Calculated properties

We ran DFT-PBEsol on PbVCs₂Br₆ (Fm-3m, No. 225) and found that its V/N is 33.9 Å³ per atom.
Experimentally, NbSiAs (P4/nmm) has a volume of 16.04 Å³/atom (diffraction). We ran DFT-r2SCAN on NbSiAs (P4/nmm, No. 129) and found that its V/N is 16.2 Å³ per atom.
When cubic calcium hafnium oxide is calculated with WC, the V/N is 13.5 Å³ per atom.
When Sc2InN3 (C2/m) (+2.4% biaxial strain in the (001) plane) is calculated with PET-MAD-S 1.6 (machine-learned potential), the V/N is 12.1 Å³ per atom.
When Fe₂CO (R-3m, No. 166) (ferromagnetic order) is calculated with DFT (LDA), the V/N is 8.2 Å³ per atom.
When Bi₆TeSe₅ (P3m1, No. 156) is calculated with GFN1-xTB (tight binding), the V/N is 27.4 Å³ per atom.
When NaSrIn3P4 (P-43m) (+2% biaxial strain in the (001) plane) is calculated with DFT-PBE, the V/N is 29.0 Å³ per atom.
We ran PBE+U on Gd₂EuS₄ (I-42d, No. 122) and found that its V/N is 22.3 Å³ per atom.
We ran PET-OMat-S+D3(BJ) (machine-learned potential) on Mo₄SSe₃Te₄ (P3m1, No. 156) and found that its V/N is 21.6 Å³ per atom.
When Mo4S5Te3 (Pm) is calculated with PET-MAD-S 1.6+D3(BJ) (machine-learned potential), the V/N is 20.7 Å³ per atom.
When CaBaSi₄ (C222₁, No. 20) (+1.5% equibiaxial strain in (010)) is calculated with DFT-PBEsol, the V/N is 23.5 Å³ per atom.
When Cd2Zn2SeSTe2 (P3m1) is calculated with PET-OMAD-S (machine-learned potential), the V/N is 27.2 Å³ per atom.
We ran PET-OMAD-S (machine-learned potential) on WS3 (P6/mmm) (at 4 GPa) and found that its V/N is 25.7 Å³ per atom.
When SiCO₄ (C222₁, No. 20) (-3.6% strain applied along the [001] axis) is calculated with MACE-MPA-0 (machine-learned potential), the V/N is 10.3 Å³ per atom.
Experimentally, CaRuO3 (Pnma) has a volume of 11.29 Å³/atom (diffraction). We ran DFT-PBE on cubic calcium ruthenium trioxide (Pm-3m, No. 221) and found that its V/N is 12.0 Å³ per atom.
In experiments on BaTiO3 (P4mm), the volume is 12.81 Å³/atom (298 K, diffraction). We ran DFT-PBE on tetragonal perovskite barium metatitanate and found that its V/N is 13.4 Å³ per atom.
When GaScYN₃ (Imm2, No. 44) is calculated with DFT-r2SCAN, the V/N is 12.0 Å³ per atom.
When Sn₃Pb₂MgS₆ (P4/mmm, No. 123) is calculated with DFT-PBE, the V/N is 24.9 Å³ per atom.
When TiFeLaCaO₆ (F-43m, No. 216) is calculated with DFT-r2SCAN, the V/N is 11.8 Å³ per atom.
Experimentally, Zr3Al4C6 (R3m) has a volume of 11.97 Å³/atom (diffraction). When Zr₃Al₄C₆ (R-3m, No. 166) is calculated with DFT-r2SCAN, the V/N is 12.2 Å³ per atom.
We ran rev-vdW-DF2 on PbSiC₂ (Pmm2, No. 25) and found that its V/N is 15.8 Å³ per atom.
When CdZnS2 (P3m1) is calculated with Stillinger-Weber (force field), the V/N is 22.2 Å³ per atom.
When NaAg3Li4S4 (P-43m) is calculated with PET-OMAD-S+D3(BJ) (machine-learned potential), the V/N is 16.7 Å³ per atom.
When TiRuSrBaO₆ (I-4m2, No. 119) is calculated with MACE-MPA-0 (machine-learned potential), the V/N is 12.9 Å³ per atom.
When VCrTe₄ (P2/m, No. 10) is calculated with rev-vdW-DF2, the V/N is 25.2 Å³ per atom.
When Ca4P2O (I4/mmm) is calculated with r2SCAN+D3(BJ), the V/N is 21.4 Å³ per atom.
We ran DFT-PBEsol on SbGa2As3 (P3m1) and found that its V/N is 26.0 Å³ per atom.
When Ti₂CaPbO₆ (P4/mmm, No. 123) is calculated with DFT-PBEsol, the V/N is 11.7 Å³ per atom.
We ran GFN1-xTB (tight binding) on AlB3P4 (P-43m) and found that its V/N is 14.3 Å³ per atom.
As measured, CdS (F-43m) has a volume of 24.81 Å³/atom (diffraction). We ran DFT-r2SCAN on zinc-blende CdS (F-43m) and found that its V/N is 25.3 Å³ per atom.
We ran DFT-r2SCAN on GaInNAs (R3m, No. 160) and found that its V/N is 18.9 Å³ per atom.
We ran MACE-MPA-0 (machine-learned potential) on Ga₂InScN₄ (Pm, No. 6) (+4.5% strain applied along the [100] axis) and found that its V/N is 13.7 Å³ per atom.